Y3HfCu2 [P4/mmm] by HSE06 => E_f -0.08 eV atom⁻¹
HgPb2I4 [C2/m] by HISS => theoretical energy band gap 2.80 eV
Ba2AlO3Br [P4/nmm] by GAM => effective mass of electrons 0.48 m₀
hexagonal boron nitride, -1.2% biaxial strain in the (0001) plane by LDA => cell volume per atom 8.4 Å³/atom [experiment: unstrained BN (P63/mmc): volume 9.04 Å³/atom (diffraction)]
In3TeIS [P3m1] by HSE06 (remark: doubtful: it includes the strain energy of another functional's geometry) => E_f -0.36 eV atom⁻¹
CsPd2H [Fd-3m] by PBEsol (remark: without LO-TO splitting) => top zone-centre optical mode 1153 cm⁻¹
Cs3RbAu2Sb2 [Pm] by PBEsol => wavenumber of the lowest-lying optical phonon at the Brillouin zone centre (negative if imaginary) 26.43 cm⁻¹
NbGa [Cmcm], -1% biaxial strain in the (010) plane by PBEsol+DMFT => maximum dynamically screened moment of a d shell in the paramagnetic state 0.061 μ_B, largest instantaneous d-shell magnetic moment 1.732 μ_B, quasiparticle mass enhancement 1.108
ZrNb2MoS8 [P3m1] by LDA => near-Fermi-level density of states (DOS, window half-width ≈ 0.4 eV) 0.465 states/eV per atom, maximum atom-resolved spin moment 0.000 μ_B
HfGe2TiO8 [Cmmm] by r2SCAN => mass per unit volume 6.640 g cm⁻³, mean nearest-neighbor separation 1.922 Å, length of lattice vector a 6.433 Å, unit cell dimension b 6.534 Å, lattice parameter c 5.944 Å, average distance from the Ge site to its 6 nearest neighbors 1.916 Å
ZrPdIn [Cmcm] by MACE-MPA-0 (machine-learned potential) => wavenumber of the lowest-lying optical phonon at the Brillouin zone centre (negative if imaginary) 67.83 cm⁻¹
Mn4Al3Si [P4/mmm], +1.5% biaxial strain in the (001) plane by PBEsol+SOC => near-Fermi-level density of states (DOS, window half-width ≈ 0.2 eV) 0.848 states/eV per atom, maximum atom-resolved spin moment 1.941 μ_B, magnitude of the largest atomic orbital magnetic moment 0.048 μ_B